Computed values

## Al₄PSb₃ (space group P-43m), +3% strain applied along the [111] axis
GLLB-SC results
calculated band gap: 1.51 eV

## Ca₂SeTe (space group R-3m)
GLLB-SC results
calculated minimum vertical band gap: 4.055 eV

## Ca₂O₆ScTa (space group P4/mmm)
LDA results
calculated minimum vertical band gap: 1.870 eV

## AsCoPdSb (space group Pmm2), biaxially strained by +2.4% in the (001) plane, cell otherwise fixed
r2SCAN results
remark: doubtful: the k-mesh, or the interpolation on it, may be too coarse
DOS within ~0.2 eV of E_F: 0.595 states/eV per atom

## SSeV₂ (space group P-6m2)
PBE results
remark: not the ground state
magnetization M: 0.99 Bohr magnetons per atom

## GeLaO₇SiY (space group P1), +1.2% isotropic strain within the (010) plane
PBEsol results
calculated band gap: 4.30 eV

## AuCuNb₂Sc₂ (space group Cm), -0.75% isotropic strain within the (001) plane
PBEsol results
unit-cell parameter a: 11.05 angstrom
cell length b: 2.986 angstrom
c: 6.582 angstrom
theoretical density: 8.418 g/cm^3
mean nearest-neighbor separation: 2.707 angstrom
shortest Au–neighbor distance in the first coordination shell: 2.787 angstrom

## Tl3IrF6 (space group Fm-3m)
PBEsol results
reciprocal of the direction-averaged inverse hole effective mass: 6.830 m₀

## Bi₂GeSeTe₃ (space group Imm2), at 3 GPa
HSE03 results
remark: doubtful: the gap is so narrow that the bands may be crossed or inverted
calculated band gap: 0.09 eV

## GeHf₂O₈Ti (space group P2), +0.75% strain applied along the [001] axis
r2SCAN results
remark: doubtful
m_e*: 1.28 m₀

## Ge₂Sc₂Te₅ (space group P-3m1)
GLLB-SC results
reciprocal of the direction-averaged inverse hole effective mass: 0.467 m₀

## Sc3AlO6 (space group R3)
PBE results
ΔH_f: -3.36 eV atom⁻¹

## La₂O₆ScY (space group Pm)
SevenNet-l3i5 (machine-learned potential) results
atomic volume: 17.0 A^3/atom

## HfZr2TiO8 (space group C222)
HSE06 results
calculated minimum vertical band gap: 4.628 eV

## KRbS₃ (space group Cmc2₁), +3% strain applied along the [001] axis
PBEsol results
average transverse strain: -0.703 %

## Al₄Cr₆Ga₂Zr (space group Immm)
PBE results
unit-cell parameter a: 5.014 angstrom
cell length b: 8.578 angstrom
c: 8.721 angstrom

## half-Heusler FeSbTa (space group F-43m)
r2SCAN results
reciprocal of the direction-averaged inverse hole effective mass: 0.922 m₀
Voigt–Reuss–Hill shear modulus: 98.09 GPa
isotropic Young's modulus in the Voigt–Reuss–Hill (VRH) scheme: 251.1 GPa
elastic stiffness coefficient c11: 358.9 GPa
elastic stiffness coefficient c12: 105.8 GPa

## NaBeSb (space group P63/mmc), -2.4% biaxial strain in the (0001) plane
PBEsol+D3 results
atomic volume: 21.1 A^3/atom
experimental value: unstrained NaBeSb (P63/mmc): volume 23.10 Å³/atom (diffraction)

## GeO₄Sn (space group Pmn2₁)
r2SCAN results
calculated band gap: 1.67 eV

## Al₂O₆PbSr (space group Imm2)
MACE-MPA-0 (machine-learned potential) results
lowest zone-centre optic mode frequency (negative when imaginary): -86.92 cm^-1

## MoPtSeTe₃ (space group P3m1)
rev-vdW-DF2 results
calculated band gap: 0.00 eV

## Ge3Si (space group Pmn21), -0.75% uniaxial strain along [001]
PBEsol results
remark: doubtful: the gap is so narrow that the bands may be crossed or inverted
calculated minimum vertical band gap: 0.111 eV

## beta-quartz silicon dioxide, +1% isotropic strain within the (10-10) plane
rigid-ion Morse (force field) results
atomic volume: 14.0 A^3/atom
experimental value: unstrained SiO2 (P6222): volume 13.23 Å³/atom (diffraction)

## wurtzite gallium antimonide, -0.5% isotropic strain within the (0001) plane
PET-OMAD-S+D3(BJ) (machine-learned potential) results
E(ε) − E(0): 0.481 meV/atom
mean in-plane stress σ_∥ (positive = tensile): -0.582 GPa